* InSn5 (F222), -2% biaxial strain in the (001) plane: PET-OMat-S (machine-learned potential) mean atomic volume 27.6 Å^3/atom
* Ni$_{2}$Pd$_{3}$Co (C2/m), under uniaxial strain of -1.5% in the [001] direction: DFT (LDA) lattice parameter a 13.51 Å, b 2.646 Å, c-axis length 4.346 Å, mass density 11.14 g/cc, average nearest-neighbour interatomic distance 2.541 Å, d$_{min}$(Pd–first shell) 2.539 Å
* AlGaInSb$_{3}$ (Cm): DFT-PBEsol enthalpy of formation -0.09 eV/atom
* TiPtSi (Pnma), +1.6% biaxial strain in the (001) plane, other dimensions held: PET-OMAD-S (machine-learned potential) wavenumber of the lowest-lying optical phonon at the Brillouin zone centre (negative if imaginary) 72.58 cm-1
* CoNiCu (P3m1): LAK magnetic moment 0.86 μB per atom
* SnTiSr$_{2}$O$_{6}$ (P4/mmm), external pressure of 2.5 GPa: MACE-MPA-0 (machine-learned potential) mean atomic volume 12.8 Å^3/atom
* Al$_{6}$Pt$_{3}$Ni (P3m1): PET-OMat-S (machine-learned potential) enthalpy of formation -0.89 eV/atom
* orthorhombic Sb2Se3 (Pnma), +2% biaxial strain in the (100) plane: PBE+D3(BJ) orientationally averaged effective hole mass (harmonic average) 0.470 m_0, E$_{strain}$ 5.043 meV per atom, avg. in-plane stress (+ = tension) 1.518 GPa
* Ni3Au5 (P4mm): PET-OMat-S (machine-learned potential) isotropic shear modulus μ (Hill approximation) 26.36 GPa, E$_{Hill}$ 74.74 GPa, elastic stiffness c11 166.3 GPa, elastic stiffness c12 140.7 GPa, elastic stiffness c13 147.0 GPa, elastic stiffness c33 162.7 GPa
* ordered W$_{0.75}$Mo$_{0.25}$Te$_{2}$ (Pm), external pressure of 2 GPa: DFT (LDA) calculated band-gap energy 0.00 eV
* ordered PbGe$_{0.5}$Sn$_{0.5}$ (P3m1): PET-OMat-S (machine-learned potential) wavenumber of the lowest-lying optical phonon at the Brillouin zone centre (negative if imaginary) 24.89 cm-1
* scrutinyite-type SnO$_{2}$: optB88-vdW calculated band-gap energy 0.52 eV; vs expt.: SnO2 (Pbcn): band gap 3.74 eV (film, optical transmission)